[r2SCAN] NiAs-type ScTe (space group P63/mmc), +3% uniaxial strain along [11-20]: density of states within about 0.2 eV of the Fermi level = 0.792 states/eV per atom
[HSE06] magnetite (Fe3O4) (space group Fd-3m), at 5 GPa: volume = 11 Å³/atom; vs measured: Fe3O4 (Fd-3m) at ambient pressure: volume = 10.56 Å³/atom (diffraction)